DFT results

DFT (PBE) predicts that rutile tin(IV) oxide (-1% (001) biaxial strain) has a volume of 12.5 Å³ per atom. Measurements on unstrained SnO2 (P42/mnm) find a volume of 11.92 Å³/atom (diffraction).
PBE+D3(BJ) gives demicheleite-(Cl) (bismuth thiochloride) (+1.5% strain applied along the [001] axis) a longest distance from S to its first shell of neighbours of 2.715 Å and a mean transverse strain of -0.512 %.
DFT (PBEsol) predicts that PtSb [Fm3̄m, No. 225] has a bulk modulus of 142 GPa.
LAK predicts that GaAl₂BN₄ [Pm, No. 6] has a theoretical smallest direct gap of 4.451 eV.
rev-vdW-DF2 gives Ge2SSe [Pmn21] (+0.8% biaxial strain in the (010) plane) an energy relative to the unstrained cell of 0.716 meV/atom and a mean in-plane stress, positive in tension of 0.750 GPa.
HSE03 gives a 2D sheet of W₂MoS₆ (uniaxially strained by +4.8% along a shortest lattice vector) an ionization potential of 6.08 eV.
PBE+U gives Li₂EuSi₆O₁₄ [C2, No. 5] a largest spin moment on one atom of 6.740 μB.
DFT (PBEsol) gives B₄PAs₂Sb [R3m, No. 160] a hole mass (harmonic mean over directions) of 0.270 m_e.
DFT (PBE) predicts that PdFe [C2/m, No. 12] (cell parameters taken from NiFe) has a net magnetic moment of 1.49 μB per atom. As measured, unstrained Fe0.5Pd0.5 (alloy, Fm-3m) has a saturation moment per atom of 1.586 μB.
GFN1-xTB (tight binding) predicts that ordered Ge₀.₆₂₅Si₀.₃₇₅ [P3m1, No. 156] has a theoretical smallest direct gap of 0.749 eV.
PBEsol+U gives SrMgNi4O8 [I-4m2] (spins alternating (100) planes) a largest spin moment on one atom of 0.897 μB.
DFT (PBE) predicts that Cd₇Ge [P4/mmm, No. 123] has a formation energy of 0.02 eV per atom.
DFT (PBEsol) gives GeBiInTe₄ [I4̄m2, No. 119] a lowest optical phonon at the zone centre (negative if imaginary) of -67.11 cm⁻¹.
vdW-DF-cx predicts that MgPbO₂ [P4mm, No. 99] has a theoretical smallest direct gap of 2.170 eV.
DFT (PBE) predicts that RhCo [Imma, No. 74] (remark: doubtful: it includes the strain energy of another functional's geometry) has an energy relative to the R-3m order of 74.75 meV/atom.
MACE-MPA-0 (machine-learned potential) gives Pb3SrNb2O9 [P-3m1] a formation energy of -2.19 eV per atom.
DFT (PBEsol) predicts that Sn₂GeTe₃ [P3̄m1, No. 164] (-2% (112̄0) biaxial strain) has a lattice constant a of 4.278 Å, a lattice constant c of 10.63 Å, a density of 6.706 g/cm³, a mean distance to the nearest neighbour of 2.997 Å, a shortest distance from Ge to its first shell of neighbours of 2.924 Å and a longest distance from Ge to its first shell of neighbours of 2.981 Å.
DFT (PBEsol) gives TiNb₃Al₂C₂ [P3m1, No. 156] (+2.4% (0001) biaxial strain) a density of states within about 0.2 eV of the Fermi level of 0.438 states/eV per atom and a mean in-plane stress, positive in tension of 7.299 GPa.
DFT (PBE) gives a 2D sheet of LaOBiS₂ an ionization potential of 5.29 eV.
HSE06@PBE gives KAs₄O₆I [P6/mmm, No. 191] (+0.5% (0001) biaxial strain) a theoretical band gap of 3.29 eV.
PBE+D3(BJ) predicts that Ga2TeSe [R3m] (-2.25% biaxial strain in the (0001) plane) has a volume of 26.4 Å³ per atom.
DFT (PBEsol) gives SnPbSi₃Ge₅ [P1, No. 1] a volume of 24.3 Å³ per atom.
DFT-LDA gives RbYAl₈ [C2/m, No. 12] (+0.5% (010) biaxial strain) a longest distance from Rb to its first shell of neighbours of 4.331 Å and a strain normal to the (010) plane of -0.434 %.
PET-OMat-S (machine-learned potential) gives RhAl3 [Pm-3m] (+2% uniaxial strain along [111]) (remark: without LO-TO splitting) a highest zone-center phonon frequency of 362 cm⁻¹.